Simulation summary

K2PtBi2 [Cmcm, #63] / r2SCAN+rVV10 / volume: 33.1 Å³ per atom
alpha-ZrI2 / r2SCAN+rVV10 / volume: 32.2 Å³ per atom; vs lab value: volume 31.61 Å³/atom (diffraction)
MnVO4 [Cc] / r2SCAN+U / volume: 10.5 Å³ per atom
KFeO2 [C222, #21] / r2SCAN+U / volume: 17.2 Å³ per atom; vs lab value: KFeO2 (Pbca): volume 15.55 Å³/atom (diffraction)
CuZnBS3 [C2221, #20] / hybrid DFT (HSE06) / volume: 16.0 Å³ per atom
K4BeP2 [R-3m, #166] / r2SCAN+rVV10 / volume: 31.6 Å³ per atom; vs lab value: volume 32.36 Å³/atom (diffraction)
BeTi2O3 [P-62m, #189] / r2SCAN+U / volume: 9.9 Å³ per atom
KCaInSb2 [Cmme] / r2SCAN+rVV10 / volume: 37.2 Å³ per atom
YZrN2 [R-3m, #166] / DFT (r2SCAN) / volume: 13.2 Å³ per atom
K2Fe6O11 [P1, #1] / DFT (r2SCAN) / volume: 13.9 Å³ per atom
TlBS3 [P21/c, #14] / r2SCAN+rVV10 / volume: 21.1 Å³ per atom; vs lab value: volume 21.44 Å³/atom (diffraction)
ReNiAl2 [I4/mmm, #139] / DFT (r2SCAN) / volume: 13.0 Å³ per atom
Rb2FeCrBr6 [P2/m, #10] / r2SCAN+U+rVV10 / volume: 29.2 Å³ per atom
L12 ScGa3 / DFT (r2SCAN) / volume: 16.9 Å³ per atom; vs lab value: volume 17.17 Å³/atom (diffraction)
Ba2HgAs2 [I4/mmm, #139] / r2SCAN+rVV10 / volume: 37.1 Å³ per atom
HfTiNi2Si2 [P21/m, #11] / DFT-PBE / volume: 14.0 Å³ per atom
HgHI [P4/nmm] / r2SCAN+D4 / volume: 31.7 Å³ per atom
ScPt2Cu [Fm-3m, #225] / DFT (r2SCAN) / volume: 15.4 Å³ per atom
Ca5Sb [P63/mmc, #194] / DFT (r2SCAN) / volume: 44.7 Å³ per atom
TmAgTe2 [R-3m] / HSEsol / volume: 27.5 Å³ per atom
CsVTe2 [P4222, #93] / r2SCAN+rVV10 / volume: 38.3 Å³ per atom
ZnIn2S4 [Imma, #74] / DFT-PBE / volume: 22.3 Å³ per atom; vs lab value: ZnIn2S4 (R3m): volume 22.90 Å³/atom (diffraction)
IrMoO4 [P21, #4] / DFT (r2SCAN) / volume: 10.9 Å³ per atom
NbRe2Al [Fm-3m, #225] / DFT (r2SCAN) / volume: 15.2 Å³ per atom